| compound | symmetry | system | theory | remark | conduction-band effective mass [m₀] | experiment |
|---|---|---|---|---|---|---|
| zinc-blende CdSe | F4̄3m, #216 | under biaxial strain of +0.8% in the (110) plane | HSE12s | - | 0.12 | CdSe (F-43m): electron mass 0.119 m_e (film, doped, 10.5 nm, 4.2 K, cyclotron resonance) |
| epsilon-TeI₄ | - | - | rev-vdW-DF2 | - | 1.05 | - |
| AuCl₃ | P2₁/c, #14 | under biaxial strain of +2% in the (001) plane | DFT (LDA) | - | 1.83 | - |
| C5H5BrClN | Pca21 | - | HISS | - | 3.02 | - |
| MgAg₂SnS₄ | P4̄2m, #111 | - | hybrid DFT (HSE06) | - | 0.22 | - |
| Pb3Hg2S3Te2 | I-4m2 | on the lattice of Cd3Hg2S3Te2 | DFT-PBEsol | doubtful: the gap is so narrow that the bands may be inverted | 0.37 | - |
| RbLiWO₄ | P31c, #159 | - | DFT (r2SCAN) | - | 0.64 | - |
| Cd₅MgSTe₅ | Pmm2, #25 | - | DFT (r2SCAN) | - | 0.12 | - |
| C₁₂H₆N₂O₂S | P2₁/c, #14 | under an applied pressure of 4 GPa | r2SCAN+D3(BJ) | - | 3.49 | - |
| In₂Al₃P₅ | R3m, #160 | under biaxial strain of +1% in the (0001) plane | DFT (LDA) | - | 0.36 | - |
| Ba4Hf3O10 | I4/mmm | -3% uniaxial strain along [001], other dimensions held | DFT (r2SCAN) | - | 0.50 | - |
| BaHfPb2O6 | F-43m | - | AM05 | - | 0.36 | - |
| MgMnSe₂ | P4̄m2, #115 | under biaxial strain of +2% in the (001) plane | DFT-PBEsol | doubtful | 1.95 | - |
| P | R-3m | at 6 GPa | rVV10 | - | 0.25 | P (black phosphorus, Cmce) at ambient pressure: electron mass 0.38 m_e (single crystal, cyclotron mass, field perpendicular to ab plane, 10.4 meV, cyclotron resonance) |
| C18H14O2S2 | P-1 | at 4 GPa | OFR2 | doubtful | 0.93 | - |
| Mg₂Pb₂ZnSe₅ | Imm2, #44 | - | r2SCAN-L | - | 0.61 | - |